Simulation summary

Formula & Symmetry & Case & experimental value & Functional & Remark & Result \\
\hline
CoPd & Pmma & at 20 GPa & CoPd (phase not stated) at ambient pressure: saturation moment per atom = 1.16 μB & GGA-PBEsol & - & magnetic moment per atom 1.1 μB/atom \\
LaY$_2$ScP$_4$ & Imma & -2.25% biaxial strain in the (001) plane, other dimensions held & - & r²SCAN & - & average nearest-neighbor distance ⟨d$_{NN}$⟩ 2.772 Å; smallest first-neighbour distance of scandium 2.790 Å; longest Sc–neighbour distance in the first coordination sphere 2.826 Å \\
NbSe$_2$ & P6$_3$/mmc & -1.5% uniaxial strain along [1-100] & unstrained NbSe2 (P-6m2): volume = 22.24 Å³/atom (diffraction) & GFN1-xTB (tight binding) & - & atomic volume 17 Å³/atom \\
Al3B2Sb5 & I-4m2 & -3% biaxial strain in the (001) plane & - & sX-LDA & - & calculated minimum direct band gap 0.510 eV \\
FeCl$_3$ & - & isolated sheet & - & r²SCAN+rVV10 & not the ground state & E$_{vac}$ − E$_{VBM}$ 7.8 eV \\
CoNi & P4/nmm & - & CoNi (Fm-3m): ordered moment = 1.8 μB (for Co, neutron diffraction) & r²SCAN & - & N(E) within ~0.2 eV of E$_F$ 0.873 states/eV per atom; Fermi velocity averaged over the Fermi surface 3.477 10⁵ m/s; spin polarisation near the Fermi level -66.86 %; maximum site-projected spin moment 1.941 Bohr magnetons; μ$_{orb}$ of the most magnetic element 0.079 Bohr magnetons \\
W$_2$TiS$_5$Te & Cm & +1% biaxial strain in the (001) plane & - & r²SCAN+D3(BJ) & - & calculated electronic band gap 0.3 eV \\
LaCrC$_2$ & Amm2 & - & - & GGA-PBEsol & - & longest C–neighbour distance in the first coordination sphere 1.440 Å \\
ZrMnO$_4$ & P2$_1$/c & at 3 GPa & - & r²SCAN & - & magnetic moment per atom 0.0 μB/atom \\
Xe & Fm$\bar{3}$m & - & - & rVV10 & - & Poisson's ratio (Hill) 0.281 \\
zincblende MgTe & - & at 3 GPa & - & GLLB-SC & - & hole effective mass m$_h$* harmonically averaged over directions 0.487 m_e \\
Ni5Al & Pmmn & - & - & HSE & doubtful & atomic volume 11 Å³/atom \\
Pt$_3$Cu$_5$ & P4mm & - & - & MS-PBEl & doubtful: it includes the strain energy of another functional's geometry & enthalpy of formation -0.1 eV atom⁻¹ \\
W$_4$Mo$_3$ & I4/mmm & +2% uniaxial strain along [110] & - & GGA-PBEsol & - & atomic volume 16 Å³/atom \\
FePdS$_2$ & P$\bar{6}$m2 & at 8 GPa & - & HISS & - & calculated electronic band gap 0.0 eV \\
Fe$_7$Pt & P4/mmm & - & - & GGA-PBEsol & doubtful & 589 nm refractive index 3.188; extinction coefficient at 589 nm 3.683; extinction coefficient at 193 nm 1.996 \\